Simulation summary

| Crystal | Space group | Case | Method | Remark | Result | experimental value |
|---|---|---|---|---|---|---|
| BiSb3SeTe5 | Cm | neutral Te vacancy (site 3 of 5), 30-atom cell | DFT-LDA | - | calculated widest gap near the Fermi level 0.206 eV; calculated gap between filled and empty levels 0.206 eV | - |
| InGaTe2 | R-3m | (11-20) surface, 6.3 Å film | DFT-LDA | - | work function 4.6 eV | - |
| (10-10) 211 MAX phase vanadium aluminum carbide surface | - | t_film = 5.0 Å | r2SCAN meta-GGA | - | work function 4.3 eV | - |
| (10-10) NiPd surface | No. 166 | t_film = 4.7 Å | DFT (PBE) | - | net moment 0.5 μB/atom | - |
| (10-11) Co6Ir surface | No. 148 | t_film = 8.3 Å | DFT (PBEsol) | - | net moment 1.5 μB/atom | - |
| AgCuAl2 | Cm | - | DFT (PBE) | - | lattice constant a 9.062 Å; lattice constant b 3.019 Å; lattice constant c 4.582 Å; density 6.077 g/cm³; mean distance to the nearest neighbour 2.657 Å; β of the conventional cell 100.6 ° | - |
| HfSn2S4Se2 | - | neutral Se vacancy (next to 3 Sn) in a sheet, 27-atom cell | DFT (PBE) | doubtful | ionization energy 5.9 eV | - |
| InAlPAs | R3m | (11-20) surface, 6.2 Å film | PBE+D3(BJ) | doubtful: it includes the strain energy of another functional's geometry | surface energy 0.8 J/m2 | - |
| rock-salt MgSe | Fm-3m | - | DFT-LDA | - | bulk modulus 70 GPa | bulk modulus = 62.8 GPa (powder, energy-dispersive X-ray diffraction under pressure) |
| NbAlTe4 | - | 2D slab | DFT (PBEsol) | - | density of states within about 0.4 eV of the Fermi level 0.427 states/eV per atom | - |
| (1 0 0) GaIn4P2As3 surface | No. 44 | t_film = 6.4 Å | DFT (PBE) | - | ionization energy 5.0 eV | - |
| NaLiMgMn3O8 | R3m | - | HSE03 | - | largest spin moment on one atom 2.701 μB | - |
| Ga3InO6 | No. 146 | - | PW91 | - | volume 11 Å³/atom | - |
| D03 Fe3Cr | - | - | MEAM (force field) | - | volume 12 Å³/atom | - |
| Al3In2SbAs4 | No. 1 | neutral antisite Sb on the Al sublattice (site 1 of 3), 30-site supercell | HSE06@PBE | - | calculated widest gap near the Fermi level 0.650 eV | - |
| In4Te2SeS | No. 6 | 2D slab, 2L | PET-MAD-S 1.6+D3(BJ) (machine-learned potential) | - | cleavage energy 0.3 J/m2 | - |
| HgCd4MgSe4S2 | No. 8 | - | DFT (PBEsol) | - | mean electron mass 0.08 m_e | - |
| VW4Ge3Si7 | Cm | neutral W vacancy (site 3 of 4), 30-atom cell | DFT-LDA | doubtful: the average over energy may be far from the value at the Fermi level itself, and can even change the other way | density of states within about 0.4 eV of the Fermi level 0.281 states/eV per atom | - |
| Ni2LuGe2 | No. 139 | - | r2SCAN meta-GGA | - | energy of formation -0.7 eV/atom | - |
| 4H-Cu | P63/mmc | (10-10) surface, 8.9 Å film | DFT-LDA | doubtful: it includes the strain energy of another functional's geometry | surface energy 1.8 J/m2 | Cu (Fm-3m): mean surface energy = 1.65 J/m² (solid-vapor) |
| B20 nickel monosilicide | No. 198 | neutral Ni vacancy, 32-atom simulation cell, Si-rich chemical potentials | r2SCAN meta-GGA | doubtful: it includes the strain energy of another functional's geometry | defect formation energy 0.3 eV | - |
| Al4CuAu | No. 67 | - | MACE-MPA-0 (machine-learned potential) | - | energy of formation -0.2 eV/atom | - |
| BN | F-43m | (110) surface, 9.0 Å film | non-SCC DFTB+LJ (tight binding) | - | surface energy 1.7 J/m2 | - |
| MoSi2C3 | No. 156 | neutral C vacancy (site 5 of 6), 48-atom supercell, referenced to the pure elements | r2SCAN meta-GGA | - | defect formation energy 0.4 eV | - |
| GeSi11 | No. 156 | Co-for-Si substitution (site 3 of 11), 1 of 33 replaced | PET-OMat-S (machine-learned potential) | - | substitution energy 1.9 eV | - |
| (0 0 1) scheelite-type zirconium germanate surface | - | t_film = 10.5 Å | DFT-LDA | - | electron affinity 4.0 eV | - |
| (11-20) Ca2NI surface | No. 166 | t_film = 7.5 Å | HSE06@PBE | - | electron affinity 1.8 eV | - |
| SnSiGe2 | No. 31 | - | PBE+D3(BJ) | - | density of states within about 0.4 eV of the Fermi level 0.050 states/eV per atom | - |
| GaAl3As4 | P2/m | Pb substituting for Al (site 3 of 3), 1 in 12 | DFT (PBE) | - | substitution energy 1.3 eV | - |
| SnSi2Ge3 | No. 156 | neutral Sn vacancy, 24-site supercell | WC | - | density of states within about 0.4 eV of the Fermi level 0.255 states/eV per atom | - |
| AlIn5P6 | No. 6 | neutral antisite In on the P sublattice (site 6 of 6), 24-site supercell | DFT (PBE) | - | mean outward shift of the defect site's first shell of neighbours 0.186 Å; largest shift of a host atom 0.317 Å | - |
| CuAu-type GaInAs2 | - | neutral As vacancy, (001) biaxial strain ε = +1.5%, 32-atom cell, relative to the pure elements | DFT (PBE) | - | defect formation energy 2.6 eV | - |